Task: estimate the r2SCAN+rVV10 result for O5SbV in P21/c.
Answer: K_0 146 GPa

Q: What does r²SCAN give for Co5Si3 in P63/mcm?
A: The mass per unit volume is 7.20 g/cc, the formation energy ΔE_cp relative to the most competing phases is 47 meV per atom, the cohesion energy is 5.02 eV/atom and the total DOS at the Fermi energy is 0.59 per eV per atom.

Task: estimate the r²SCAN result for Tl3Ga5O12 in P21.
Answer: E_f -1.56 eV/atom

Q: What does RPBE against the same structure relaxed again give for Nb2O5 (diniobium pentoxide) in Pnma (compare: structure)?
A: The DFT-RPBE total energy minus that of the lower structure reported for this attempt is -24 meV per atom.

Task: estimate the r2SCAN+U result for B-type neodymium sesquioxide in C2/m.
Answer: K_0 132 GPa
In the lab, Nd2O3 (P-3m1) shows a bulk modulus of 136 GPa (powder, high-pressure equation of state).

Task: estimate the r²SCAN result for Al8Ir5(111) surface in Pm-3m (slab: large).
Answer: F adsorption energy (r2SCAN) -1.61 eV

Task: estimate the r²SCAN result for In14Hf7Zr13N30 in Pm.
Answer: K_0 123 GPa

Task: estimate the r2SCAN+rVV10 result for Cd2HgRb2Te4 in Ibam.
Answer: shear modulus G 8 GPa and Young's modulus E 21 GPa

Task: estimate the r2SCANh result for Li2MnO4Ti in P4122.
Answer: volume 9.5 Å³ per atom

Q: What does r2SCAN+rVV10 give for Co5Ge5RbSr2 in P4/nmm (remark: the magnetic order is undecided)?
A: The magnetic moment is 0.00 Bohr magnetons per atom.

Task: estimate the r²SCAN result for NiPt in R-3m.
Answer: calculated band-gap energy 0.00 eV
Measurements on Pt0.5Ni0.5 (alloy, disordered fcc, Fm-3m) find a band gap of 0 eV (a metal, no gap).

Task: estimate the r²SCAN result for Cu2Pb5S8Sr2 in P-1.
Answer: volume 24.9 Å³ per atom

Q: What does r²SCAN give for MoSn3Ti5 in P63/mcm?
A: The K_0 is 123 GPa.

Task: estimate the r²SCAN result for La6TeO12 in R-3.
Answer: K_0 129 GPa

Q: What does r2SCAN+rVV10 give for Cl6MoW2 in Cmce?
A: The magnetic moment is 0.00 Bohr magnetons per atom.

Q: What does a hydrogen-like model (on r2SCAN+rVV10's band mass) give for interstitial H in KNa5As2 in Immm (remark: a hydrogen-like estimate)?
A: The ionisation energy of the defect's deepest level with respect to the closer band edge is 0.01 eV and the donor CTL below the CB minimum is 0.01 eV.

Q: What does r2SCAN+rVV10 give for CuSe4Tl2V in C2?
A: The mass per unit volume is 6.76 g/cc, the formation energy ΔE_cp relative to the most competing phases is 7 meV per atom and the cohesion energy is 3.67 eV/atom.

Q: What does r²SCAN give for CuNa3O2 in Ibam?
A: The r2SCAN high-frequency relative permittivity is 3.54.

Task: estimate the r²SCAN result for Fe2CoNiAs8 in P-1.
Answer: E_f -0.21 eV/atom

Task: estimate the r²SCAN result for Ca2O6SiTi in P21/c.
Answer: magnetic moment 0.00 Bohr magnetons per atom

Q: What does r²SCAN give for Hf7O16W in P1?
A: The magnetic moment is 0.00 Bohr magnetons per atom.

Task: estimate the a fit to the RPA's screening (on r2SCAN's bands) result for SiTe2 (silicon ditelluride) in I-42d.
Answer: inverse range of the dielectric screening 1.15 Å⁻¹

Task: estimate the r2SCAN+rVV10 result for CaO5Si2 in P21/c.
Answer: volume 12.0 Å³ per atom
When CaO5Si2 (C2/c) is measured, the volume is 10.00 Å³/atom (diffraction).

Task: estimate the r²SCAN result for Al2Hf in Fd-3m.
Answer: volume 17.1 Å³ per atom

Task: estimate the GGA-PBEsol result for Al4GaGeTi2(31-2) surface in C2/m.
Answer: surface formation energy 1.52 J/m2

Q: What does r2SCAN+rVV10 give for the (10-14) face of MoN2 (molybdenum dinitride) in R-3m?
A: The WF is 6.25 eV.

Task: estimate the revTPSS result for Au2N3Nb4 in R-3m.
Answer: volume 13.0 Å³ per atom

Q: What does r2SCAN+rVV10 give for CeO4Th(01-14) surface in P-3m1?
A: The surface formation energy is 1.33 J/m2.

Q: What does r²SCAN give for GaZr2(10-10) surface in P63/mmc?
A: The WF is 3.47 eV.

Task: estimate the r2SCAN+U result for AlFNi15O55Y16 in R3m.
Answer: mass per unit volume 5.67 g/cc

Q: What does r2SCAN+rVV10 give for VFeSb in F-43m?
A: The highest magnetic moment on any atom is 1.57 μB, the magnetization is 0.00 T and the magnitude of the spin polarisation of the Fermi-level density of states is 100 %.

Task: estimate the HSE result for Li4MgS5Zn2 in P-4m2.
Answer: calculated band-gap energy 3.76 eV